crystal; space group; functional; bulk modulus [GPa]; measured
Tc2Re2Al6La6Sr9O35; C2/m, #12; r²SCAN; 170; -
Cu2Co3Pr; P6/mmm, #191; r²SCAN; 118; -
Fe6MoTa2; I4_1/amd, #141; r²SCAN; 193; -
ScNaTe2; R-3m, #166; r²SCAN; 35; -
HgZn3S4; Pmn21; r²SCAN; 73; -
NiMnYGe2; P4/nmm, #129; r²SCAN; 101; -
Co8Mg3LiCsSi16O40F8; C2, #5; r²SCAN+U+rVV10; 53; -
Ti2ScN2; Immm, #71; r²SCAN; 181; -
NbO2F; Im-3; r²SCAN; 62; NbO2F (Pm-3m): bulk modulus 24.8 GPa
NbN; Fm-3m; r²SCAN; 325; bulk modulus 348 GPa
orthorhombic LaTiO3; Pnma; r²SCAN+U; 168; -
NiFeB; Fmmm, #69; r²SCAN; 246; -
Al2Mn4NbHf; P4/mmm, #123; r²SCAN; 91; -
SbBr2Cl9; P-1; r²SCAN+rVV10; 13; -
ReYN3; Pnma, #62; r²SCAN; 273; -
VGaO3; R-3, #148; r²SCAN+U; 229; -